First-principles data

SbAlSe2Te in R3m by SevenNet-l3i5+D3(BJ) (machine-learned potential) → formation energy -0.4 eV per atom
Ge2FeVO6 in C2/c by PBE+U → formation energy -2.0 eV per atom
SrBaSi4 in P2/m by GGA-PBE (remark: doubtful: it includes the strain energy of another functional's geometry) → formation energy -0.3 eV per atom
T2-Ta5B2Si by WC (remark: doubtful: it includes the strain energy of another functional's geometry) → formation energy -0.7 eV per atom
GaInPSb in P3m1 by GGA-PBE → formation energy -0.2 eV per atom
CuInO in Pma2 by rVV10 → formation energy -0.6 eV per atom
MoW2TaS8 in Pmm2 by optB86b-vdW → formation energy -1.1 eV per atom
Al3PAs2 in Cc by GGA-PBE → formation energy -0.5 eV per atom
Ga4C in P-43m by rev-vdW-DF2 → formation energy 0.5 eV per atom
NbTaLi2S6 in R3 by MACE-MPA-0 (machine-learned potential) → formation energy -1.0 eV per atom
Al5PtCo2Ru2 in P4mm by GGA-PBE → formation energy -0.7 eV per atom
SnWSe4 in P3m1 by rVV10 → formation energy -0.2 eV per atom
CrZr2HfF12 in R-3m by GGA-PBE (remark: doubtful: it includes the strain energy of another functional's geometry) → formation energy -3.4 eV per atom
high-temperature clinoenstatite (magnesium metasilicate) by DFT-LDA → formation energy -3.2 eV per atom [measured: MgSiO3 (enstatite, Pbca): formation enthalpy = -1549 kJ/mol (298 K)]
trilithium bismuthide in P6_3/mmc by GGA-PBEsol → formation energy -0.5 eV per atom [measured: Li3Bi (Fm-3m): formation enthalpy = -230 kJ/mol (298 K, thermochemical tables)]
MoW2Si6 in C2/m by PET-OMat-S (machine-learned potential) → formation energy -0.4 eV per atom
In3GaP4 in P-43m by r²SCAN+rVV10 (remark: doubtful: it includes the strain energy of another functional's geometry) → formation energy -0.4 eV per atom
C14 Fe2Nb, ferromagnetic order by GGA-PBE → formation energy -0.1 eV per atom [measured: Fe2Nb (C14, P63/mmc): formation enthalpy = -61.4 kJ/mol, or -0.212 eV/atom]
Ti3Pt2Nb in Pmc2_1 by DFT-LDA → formation energy -0.6 eV per atom
Sn2NbScF6 in Amm2 by rVV10 → formation energy -2.4 eV per atom
Cs2AgBiBr6 in P4/mmm by GGA-PBEsol → formation energy -1.2 eV per atom
InSbSe2Te in R3m by DFT-LDA → formation energy -0.3 eV per atom
wurtzite HgSe in P63mc by PET-OMat-S (machine-learned potential) → formation energy -0.2 eV per atom [measured: HgSe (sphalerite, F-43m): formation enthalpy = -58.6 kJ/mol]
Hg6PAs3 in R-3m by GGA-PBE → formation energy 0.2 eV per atom
Pt3ZrS6Se2 in P3m1 by PBE+D3(BJ) → formation energy -0.7 eV per atom
Mg2CdZn3Te6 in P3m1 by PET-MAD-S 1.6 (machine-learned potential) → formation energy -0.7 eV per atom
Ga3AlN4 in P3m1 by GGA-PBE → formation energy -0.7 eV per atom
Sc4Y3N7 in Cm by PET-OMAD-S (machine-learned potential) → formation energy -2.0 eV per atom
Ni16Cr6Ge7 in I-42m by GGA-PBE → formation energy -0.2 eV per atom
RuNiCo in Imm2 by GGA-PBEsol → formation energy 0.1 eV per atom
MoTi2HfSi8 in Pm by GGA-PBEsol → formation energy -0.5 eV per atom
Sn4CuAu3 in P-3m1 by GGA-PBE → formation energy -0.2 eV per atom